Simulation summary

Task: estimate the HSE06 result for Na8SbSe7 (P-6m2) (close pair) (remark: doubtful).
Answer: theoretical largest spacing between adjacent energy levels near the Fermi level 0.489 eV

Task: estimate the HSE06 result for In_{Cd} (site 1 of 2) in Cd₃MgTe₄ (I4̄2m, tetragonal) (on 1 of 12 sublattice sites).
Answer: theoretical largest spacing between adjacent energy levels near the Fermi level 1.148 eV and maximum spin magnetic moment on a single atom 0.203 Bohr magnetons

Q: What does HSE06 give for V_{Cu}⁰ in ZrCu₂Sr₂Se₅ (C2/m, monoclinic) (periodic cell with 30 atoms)?
A: The theoretical largest spacing between adjacent energy levels near the Fermi level is 0.676 eV and the theoretical energy gap between occupied and unoccupied states is 0.000 eV.

Task: estimate the HISS result for Bi₃Ba₄KO (I4/mcm, tetragonal).
Answer: theoretical largest spacing between adjacent energy levels near the Fermi level 1.405 eV and theoretical energy gap between occupied and unoccupied states 1.405 eV

Q: What does evGW@r2SCAN give for Ba substituting for Sr in SrO2 (Cmcm) (12.5% Ba)?
A: The theoretical largest spacing between adjacent energy levels near the Fermi level is 5.982 eV and the theoretical energy gap between occupied and unoccupied states is 5.982 eV.

Task: estimate the HSE06 result for Ga_{Ge} in kesterite ZnCu₂GeTe₄ (on 1 of 5 sublattice sites) (remark: doubtful).
Answer: theoretical largest spacing between adjacent energy levels near the Fermi level 0.582 eV and theoretical energy gap between occupied and unoccupied states 0.000 eV

Task: estimate the HSE06 result for As_{Te} in stannite CdCu₂SiTe₄ (I4̄2m, tetragonal) (on 1 of 16 sublattice sites).
Answer: theoretical largest spacing between adjacent energy levels near the Fermi level 1.138 eV and theoretical energy gap between occupied and unoccupied states 0.000 eV

Task: estimate the HSE06 result for O_{N} (next to 4 In, 1 Sc and 1 Y) in In₂ScYN₄ (Cmmm, orthorhombic) (on 1 of 16 sublattice sites).
Answer: theoretical largest spacing between adjacent energy levels near the Fermi level 0.657 eV and theoretical energy gap between occupied and unoccupied states 0.000 eV

Task: estimate the r²SCAN result for V_{Ba}⁰ in Au₂BaSiSe₄ (I222, orthorhombic) (periodic cell with 32 atoms).
Answer: theoretical largest spacing between adjacent energy levels near the Fermi level 1.263 eV and theoretical energy gap between occupied and unoccupied states 0.000 eV

Q: What does HSE06 give for S_{Si} (site 2 of 2) in β-B₃Si (on 1 of 8 sublattice sites)?
A: The theoretical largest spacing between adjacent energy levels near the Fermi level is 1.268 eV and the theoretical energy gap between occupied and unoccupied states is 1.268 eV.
As measured, undoped B3Si (Imma) has a band gap of 2.0 eV (diffuse reflectance).

Task: estimate the HISS result for Oᵢ⁰ in GaCaLiF₆ (P312, trigonal) (periodic cell with 27 atoms).
Answer: theoretical largest spacing between adjacent energy levels near the Fermi level 8.554 eV and theoretical energy gap between occupied and unoccupied states 8.554 eV

Task: estimate the HSE06 result for Se_{Sn}⁰ in SnGe₄S₂Se₃ (R3m, rhombohedral) (periodic cell with 40 atoms).
Answer: theoretical largest spacing between adjacent energy levels near the Fermi level 0.201 eV and theoretical energy gap between occupied and unoccupied states 0.000 eV

Task: estimate the DD-RSH-CAM result for TiSiC2 (R3m).
Answer: theoretical largest spacing between adjacent energy levels near the Fermi level 1.528 eV and theoretical energy gap between occupied and unoccupied states 1.528 eV

Q: What does LDA give for Ag substituting for Te (site 2 of 5) in Ga7Te10 (R32) (1 in 20)?
A: The theoretical largest spacing between adjacent energy levels near the Fermi level is 0.686 eV and the theoretical energy gap between occupied and unoccupied states is 0.000 eV.

Task: estimate the LDA result for Co_{Si} in chalcopyrite MgSiAs₂ (on 1 of 10 sublattice sites) (remark: doubtful).
Answer: theoretical largest spacing between adjacent energy levels near the Fermi level 0.445 eV
As measured, undoped MgSiAs2 (I-42d) has an optical gap of 1.83 eV (at an unstated temperature).

Q: What does DD-r2SCANH give for AlCa₃Na₃Sb₄ (P6₃mc, hexagonal)?
A: The theoretical largest spacing between adjacent energy levels near the Fermi level is 1.280 eV and the theoretical energy gap between occupied and unoccupied states is 1.280 eV.

Q: What does PBE0 give for V_{Al}⁰ (site 2 of 3) in Al₃B₂N₅ (R3m, rhombohedral) (periodic cell with 40 atoms) (remark: doubtful: the moment doesn't fit the electron count, so bands are partly filled on this k-mesh)?
A: The theoretical largest spacing between adjacent energy levels near the Fermi level is 1.278 eV, the theoretical energy gap between occupied and unoccupied states is 0.000 eV, the total magnetization of the cell is 1.222 Bohr magnetons and the maximum spin magnetic moment on a single atom is 0.679 Bohr magnetons.

Task: estimate the GGA-PBEsol result for Ga substituting for Sn (site 1 of 2) in BeZnSn2As4 (I-4) (1 in 10).
Answer: theoretical largest spacing between adjacent energy levels near the Fermi level 0.473 eV and theoretical energy gap between occupied and unoccupied states 0.000 eV

Q: What does HSE06 give for CaC₂N₂S₂ (C2/c, monoclinic)?
A: The theoretical largest spacing between adjacent energy levels near the Fermi level is 4.630 eV and the theoretical energy gap between occupied and unoccupied states is 4.630 eV.

Q: What does MN15-L give for Sn₃HfS₆Se₂ (Pm, monoclinic)?
A: The theoretical largest spacing between adjacent energy levels near the Fermi level is 0.352 eV and the theoretical energy gap between occupied and unoccupied states is 0.352 eV.

Q: What does HSE06 give for Zn₅Mg₃O₈ (R3m, rhombohedral)?
A: The theoretical largest spacing between adjacent energy levels near the Fermi level is 2.850 eV and the theoretical energy gap between occupied and unoccupied states is 2.850 eV.

Q: What does r²SCAN give for Sn₂Pt₂NbSc (Pmn2₁, orthorhombic)?
A: The theoretical largest spacing between adjacent energy levels near the Fermi level is 0.608 eV and the theoretical energy gap between occupied and unoccupied states is 0.608 eV.

Task: estimate the r²SCAN result for Nb substituting for Ta in LaLu2TaO7 (Cmcm) (1 in 4).
Answer: theoretical largest spacing between adjacent energy levels near the Fermi level 3.562 eV and theoretical energy gap between occupied and unoccupied states 3.562 eV

Task: estimate the DSH result for Pb substituting for Zn in zinc-blende ZnSe (F-43m) (12.5% Pb).
Answer: theoretical largest spacing between adjacent energy levels near the Fermi level 0.742 eV and theoretical energy gap between occupied and unoccupied states 0.742 eV
In experiments on undoped ZnSe (F-43m), the band gap is 2.7 eV (bulk).